How well do first-principles methods describe low-temperature 2H-BaMnO3?

Lattice constant c
- calculated, DFT (PBEsol): 4.892 Å
- expt.: 4.808 Å (diffraction)

Lattice constant a
- calculated, DFT (PBEsol): 9.833 Å
- expt.: 9.847 Å (diffraction)

Highest zone-center phonon (calculated without LO-TO splitting)
- calculated, r2SCAN+U: 669 cm⁻¹
- expt.: 661 cm⁻¹ (at 10 K, by Raman scattering, on a polycrystal)

Volume
- calculated, DFT (PBEsol): 13.65 Å³/atom
- calculated, HSE06 hybrid DFT: 13.81 Å³/atom
- calculated, MACE-MPA-0 (machine-learned potential): 14.61 Å³/atom
- calculated, r2SCAN meta-GGA: 13.62 Å³/atom
- calculated, r2SCAN+U: 13.79 Å³/atom
- expt.: 13.46 Å³/atom (diffraction)